Calculated properties

At the PBE level, neutral Pb_Si in orthorhombic ordered Sn0.5Si0.5Ge2Pb in #38 (32-atom cell) shows an average nearest-neighbor outward relaxation at the defect site of 0.259 Å and a largest displacement magnitude among host-lattice atoms of 0.283 Å.
At the PBEsol level, Cd_Ga in wurtzite GaP in #186 (under -0.75% of biaxial strain in the (0001) plane, 1 in 18) shows a substitutional energy of 1.51 eV.
At the PBEsol level, the monoclinic AlGaNP (010) surface in #8 (7.0 Å film) shows a VBM depth below vacuum of 4.92 eV.
At the PET-OMAD-S (machine-learned potential) level, a 2D form of ordered ZrSnS2Te1.5Se0.5 shows a mixing energy relative to isostructural ZrSnS2Se2 and ZrSnS2Te2 sheets of -0.143 meV atom⁻¹.
According to rev-vdW-DF2, α-SnSe has a volume per atom of 27.4 Å^3/atom. In the lab, SnSe (Fm-3m) shows a volume of 27.27 Å³/atom (diffraction).
At the HSE06@PBE level, the orthorhombic ordered ZnSe0.5Te0.5 (100) surface in #31 (8.3 Å film) shows a VBM depth below vacuum of 6.11 eV.
According to LDA, neutral Se_S (next to 3 Zr) in trigonal PtZrS2Se2 in #156 (24-atom cell) has a density of states N(E) averaged over approximately EF ± 0.4 eV of 0.130 states/eV per atom.
At the r²SCAN+rVV10 level, WMoS2Se2 in Pm shows a volume per atom of 19.4 Å^3/atom.
At the PET-MAD-S 1.6 (machine-learned potential) level, the (100) surface of InGa2Sb3 in I-4m2 (8.9 Å film) shows a γ_surf of 0.51 J m-2.
At the PET-OMat-S (machine-learned potential) level, CaBi2 in Cmcm shows a volume per atom of 31.7 Å^3/atom. In experiments on CaBi2 (Cmcm), the volume is 30.82 Å³/atom (diffraction).
According to PBEsol, the monoclinic Rh3Te4 (001) surface in #12 (11.8 Å film) has a γ_surf of 1.15 J m-2.
At the HSE06@PBE level, a 2D form of monoclinic GaB3N3As in #8 (1 layer) (remark: doubtful) shows a conduction band minimum below the vacuum level of 2.46 eV.
At the WC level, monoclinic Ta2ZrC3 in #12 shows a density of states N(E) averaged over approximately EF ± 0.4 eV of 0.288 states/eV per atom.
According to PBEsol, SnSi2Ge in Fmm2 has a volume per atom of 25.3 Å^3/atom.
At the PBEsol level, RbNiCl3 in P63/mmc (remark: not the ground state) shows a stiffness matrix element C44 of 1.97 GPa, a largest atomic spin magnetic moment of 1.411 μ_B and a Poisson's ratio (Hill) of 0.348. Experimentally, it has an ordered moment of 1.3 μB (for Ni, extrapolated to 0 K, neutron diffraction).
According to LDA, CoNiSnSi in P4mm has a mean Fermi speed of 3.485 10⁵ m/s.